First-principles data

[r2SCAN+D4] In4Ga2AlAs7 (C2), +1.6% biaxial strain in the (001) plane: computed band gap = 0.38 eV
[TM] orthorhombic ZnCu2GeSe4 (Fmm2, No. 42): computed band gap = 0.00 eV [experiment: ZnCu2GeSe4 (I-4): band gap 1.38 eV (powder, diffuse reflectance)]
[PBEsol+DMFT] monoclinic Ru2CaS5O (Cm, No. 8), uniaxial strain ε = +2% along [100]: computed band gap = 0.00 eV
[PBEsol+DMFT] TaNbCo2Si4 (P-4m2): computed band gap = 0.00 eV
[HSE06 hybrid DFT] vacancy-ordered double perovskite Cs2TeBr6: computed band gap = 2.82 eV [experiment: optical gap 2.2 eV (optical)]
[r2SCAN meta-GGA] monoclinic Pb3Te2Br2 (C2/m, No. 12), biaxial ε∥ = -1.5%, (001) plane: computed band gap = 1.48 eV
[r2SCAN meta-GGA] tetragonal PbTaY (P4/nmm, No. 129), constrained to the YTaGe lattice: computed band gap = 0.00 eV
[B1WC] orthorhombic CdPb3Te4 (Amm2, No. 38): computed band gap = 0.93 eV
[HLE16] monoclinic LuSr2AsO6 (C2/m, No. 12), constrained to the Sr2LuSbO6 lattice: computed band gap = 2.90 eV
[HSE06 hybrid DFT] rhombohedral SnPb4Se2Te3 (R3m, No. 160), 2 GPa: computed band gap = 0.57 eV
[r2SCAN meta-GGA] V2Cu3Ni3 (Pmmm): computed band gap = 0.00 eV
[DFT (PBEsol)] monoclinic Zn2Mg (C2/c, No. 15), (001)-plane biaxial strain: +1.5%, cell clamped out of plane: computed band gap = 0.00 eV [experiment: unstrained Zn2Mg (P63/mmc): band gap 0 eV (metallic, no gap)]